Experimentally, BaSn3 (P63/mmc) has a volume of 30.93 Å³/atom (120 K, diffraction).
Task: estimate the MACE-MPA-0 (machine-learned potential) result for BaSn3 (P63/mmc).
Answer: mean atomic volume 32.4 A^3/atom

Task: estimate the PBEsol result for BaSrNb2O6 (P4/mmm, No. 123).
Answer: mean atomic volume 13.3 A^3/atom